DFT results

We ran HSE06 hybrid DFT on gold diffusing interstitially in hexagonal La₂O₃ (charge state +1) and found that its energy barrier for migration within the (0 0 1) plane is 0.53 eV. We ran r2SCAN meta-GGA on the (0001) surface of strontium ruthenium oxide (Sr₇Ru₆O₂₁) (space group R3, rhombohedral) (terminated by Sr over 3 O) and found that its vacuum work function is 4.02 eV. When a chemically disordered alloy of LiNb₀.₁₂₅Ta₀.₈₇₅O₃ (space group R3c, rhombohedral) is calculated with HSE06 hybrid DFT, the computed E_gap is 5.25 eV. When interstitial oxygen in barium lanthanum platinum oxide (BaLa₂PtO₅) (space group P4/mbm, tetragonal) is calculated with r²SCAN with HSE06 band edges (remark: further charges may be stable), the PL FWHM (300 K, hole capture, initial charge -2) is 0.52 eV. We ran HSE06 hybrid DFT on Si on Hf's site next to interstitial N in monoclinic HfO2 (space group P21/c) (remark: shallow levels aren't counted) and found that its most positive stable net charge is 5 e. We ran r²SCAN+rVV10 with HSE06 band edges on a tungsten-on-sulfur antisite in rhombohedral WS₂ (site 3a at 0 0 0.42) (remark: further charges may be stable) and found that its PL FWHM (300 K, electron capture, initial charge +1) is 0.19 eV. When a zirconium atom occupying an yttrium lattice site in Ba₂Y(CO₃)₂F₃ (space group Pbcn, orthorhombic) is calculated with HSE06 hybrid DFT (remark: further charges may be stable), the (0/+) thermodynamic transition level above the valence band edge is 5.24 eV, the (0/+) thermodynamic transition level below the conduction band edge is 2.12 eV, the (3-/0) thermodynamic transition level above the valence band edge is 6.25 eV and the (3-/0) thermodynamic transition level below the conduction band edge is 1.12 eV. We ran r2SCAN meta-GGA on CoS2 (space group Pa-3) and found that its net magnetic moment μ is 0.33 μB/atom. Experiment gives it a saturation moment per atom of 0.2933 μB (single crystal, 4.2 K, magnetization). When BaSiN₂(021) (space group Cmce, orthorhombic) (terminated by SiN₂ over Ba) is calculated with r2SCAN meta-GGA, the energy of occupied surface states above the valence band maximum is 0.11 eV, the depth of empty surface states below the conduction band minimum is 1.03 eV and the tensile surface stress τ averaged over in-plane directions is 0.3 N/m. We ran HSE06 hybrid DFT on Sb on Te's site in PtSnTe (space group Pca21) and found that its (-/0) thermodynamic transition level above the valence band edge is 0.00 eV and its (-/0) thermodynamic transition level below the conduction band edge is 0.17 eV. When the (210) surface of magnesium hafnium sulfide (Mg₆HfS₈) (space group Fm3̄m, cubic) (terminated by Mg₂HfS₄ over Mg₄S₄, from the bulk band edges) is calculated with HSE06 hybrid DFT, the ionization potential is 6.47 eV. We ran HSE06 hybrid DFT on a gallium atom occupying a zirconium lattice site next to a tantalum atom occupying a zirconium lattice site in m-ZrO₂ (remark: some electrons of Ga_Zr–Ta_Zr(-3) may be the host's own) and found that its binding energy of the complex ((Ga_{Zr}–Ta_{Zr})³⁻ from Ga_{Zr}⁻ + Ta_{Zr}⁰ + 2 e⁻, positive = bound) is 0.19 eV. We ran r²SCAN with HSE06 band edges on a hydrogen monovacancy in rubidium palladium hydride (Rb₃PdH₅) (space group P4/mbm, tetragonal) (site 2b at 0 0 0.5, in equilibrium with the phases into which the crystal would decompose) (remark: further charges may be stable) and found that its formation energy for E_F in the middle of the band gap is -0.07 eV. When the (010) surface of Sr4CoHfO8 (space group Cmmm) (ending in O over O and 2 Sr) is calculated with r²SCAN+U, the computed energy gap at the surface is 1.76 eV. We ran r2SCAN meta-GGA on a neutral molybdenum monovacancy in zirconium molybdenum oxide (ZrMo₂O₈) (space group Pmn2₁, orthorhombic) (site 2a at 0 0.55 0.68, Mo-rich) and found that its E_form is 12.11 eV. When a titanium atom occupying a tantalum lattice site in CaTa₂O(P₄O₁₃)(P₂O₇) (space group C2/m, monoclinic) (site 4g at 0 0.24 0) is calculated with r²SCAN with HSE06 band edges (remark: further charges may be stable), the (-/0) thermodynamic transition level above the valence band edge is 1.79 eV and the (-/0) thermodynamic transition level below the conduction band edge is 3.03 eV.